Calculated properties

At the PBE level, NiMn3Te4 in C2/m shows a calculated density of 7.014 g/cc, an average distance from each atom to its closest neighbor of 2.764 angstrom, a lattice parameter a of 13.90 angstrom, a cell length b of 4.078 angstrom, a length of lattice vector c of 7.109 angstrom and a lattice angle β of the conventional cell of 120.4 °.
At the LDA level, PtAg3 in Cmmm shows an average distance from each atom to its closest neighbor of 2.792 angstrom, a lattice parameter a of 5.636 angstrom, a cell length b of 7.805 angstrom, a length of lattice vector c of 2.830 angstrom and a mean bond length between the Pt site and its 12 nearest neighbours of 2.803 angstrom.
At the PBE level, FeCoF4 in Cmmm (-2.4% uniaxial deformation along [010], cell otherwise fixed) (remark: doubtful) shows a softest optical mode frequency at q = 0 (negative if unstable) of 66.61 1/cm.
According to RPBE, ReNiBi in F-43m has a K0 of 115 GPa.
According to PBE, Cd2SeTe in R3m has a computed minimum direct energy gap of 0.218 eV.
According to r2SCAN, LuYZrTa in Pmm2 has a lattice parameter a of 3.254 angstrom, a cell length b of 5.146 angstrom, a length of lattice vector c of 5.893 angstrom, a calculated density of 9.022 g/cc, an average distance from each atom to its closest neighbor of 3.096 angstrom and a smallest first-neighbour distance of zirconium of 3.011 angstrom.
According to optB88-vdW, SnZnO2 in P4mm has an electron effective mass m* of 0.54 m₀.
At the PBEsol level, B5P3As2 in R3m (+3% uniaxial deformation along [0001], cell otherwise fixed) shows a static εr of 9.8.
According to PBEsol, ordered Ge0.25Si0.75O2 in Cmmm has an electron effective mass m* of 0.42 m₀.
According to PBEsol, ZnGa2Se4 in Ama2 has a V/N of 23.7 A^3/atom.
According to PBEsol, Y2In3AlN6 in Cm (using the Y2Sc3AlN6 cell parameters) (remark: doubtful) has a hole effective mass (harmonic mean over directions) of 0.295 m₀.
At the PBEsol level, ordered Sc0.5Al0.5N in P4/mmm shows a V/N of 9.9 A^3/atom.
At the LDA level, TiWAlC in P-6m2 (P-6m2 ordering, 0% unlike pairs) shows a DOS within ~0.4 eV of EF of 0.416 states/eV per atom and a total-energy difference E − E(ordered P-3m1) of 18.57 meV per atom.
At the PBEsol level, Ge2Sb2SeTe4 in Cm (biaxial ε∥ = +0.8%, (001) plane) shows a V/N of 29.3 A^3/atom.
At the SevenNet-l3i5 (machine-learned potential) level, ZrN in P63/mmc (remark: without LO-TO splitting) shows a maximum zone-center phonon frequency (no LO-TO splitting) of 736 1/cm.
According to r2SCAN, Zn4S2SeTe in P3m1 has a V/N of 22.5 A^3/atom.
At the r2SCAN level, GeSi2C2Sn in Imm2 shows a first-shell Sn bond distance (max.) of 2.401 angstrom.
At the r2SCAN level, MoS3 in Pm-3m shows a Fermi-level density of states of 0.689 states/eV per atom and an average vF of 5.476 10⁵ m/s.
At the r2SCAN level, SrCu4As2 in R-3m (biaxial ε∥ = -1%, (0001) plane) shows a lattice parameter a of 4.120 angstrom, a length of lattice vector c of 23.77 angstrom, a calculated density of 7.009 g/cc, an average distance from each atom to its closest neighbor of 2.535 angstrom, a smallest first-neighbour distance of arsenic of 2.434 angstrom and a first-shell As bond distance (max.) of 3.132 angstrom. In experiments on unstrained SrCu4As2 (R-3m), a = 4.203, c = 23.452 Å (diffraction).
According to GW (G0W0 from PBE), ordered InSe0.5S0.5 in P-6m2 has a computed minimum direct energy gap of 1.191 eV.
According to Stillinger-Weber (force field), CdHg3STe3 in Pmm2 has a G_VRH of 16.55 GPa, a Hill-averaged Young's modulus of 44.48 GPa, a Poisson's ratio (Voigt–Reuss–Hill average) of 0.344, a polycrystalline longitudinal elastic wave velocity vl of 3.049 km/s, an aggregate shear-wave velocity VS of 1.487 km/s and an elastic Debye temperature θD of 157.8 K.
At the GFN1-xTB (tight binding) level, MoSSe in P-6m2 (uniaxially strained by -1% along [11-20]) (remark: doubtful) shows a hole effective mass (harmonic mean over directions) of 1.478 m₀.
At the PBEsol level, ordered Ge0.5Si0.5O2 in Cmmm (uniaxially strained by -1.2% along [100]) shows a computed minimum direct energy gap of 3.110 eV.
At the PBEsol level, Ga2AlAs2Sb in Imm2 (+2.25% uniaxial strain along [100]) shows a strain energy of 3.651 meV per atom and a longitudinal stress in uniaxial tension (+) or compression (−) of 2.091 GPa.
At the LDA level, InGaAl2N4 in I-4 (+2.4% uniaxial deformation along [100], cell otherwise fixed) shows a static εr of 10.2.
At the PBEsol level, Cd2HgS2Se in P3m1 shows a softest optical mode frequency at q = 0 (negative if unstable) of 23.62 1/cm.
At the r2SCAN level, In2GaSb3 in P3m1 shows a V/N of 33.1 A^3/atom.
At the rev-vdW-DF2 level, h-BN (at a pressure of 1 GPa) shows a ΔV/V0 of -2.591 %.
At the PBE+U level, FeMn3O7 in R-3 shows a lattice parameter a of 7.783 angstrom and a length of lattice vector c of 14.65 angstrom.
According to PBEsol, ordered Si0.5Ge0.2Sn0.3 in Cm (biaxial ε∥ = +2%, (001) plane) has a V/N of 24.8 A^3/atom.
At the Stillinger-Weber (force field) level, Cd2Hg2SeSTe2 in Pmm2 (biaxial ε∥ = -0.75%, (010) plane) shows a strain energy of 0.794 meV per atom and a mean in-plane stress (negative in compression) of -0.569 GPa.
According to SevenNet-0+D3(BJ) (machine-learned potential), SnO2 in P6222 has an energy relative to the R32 phase of 6.14 meV per atom.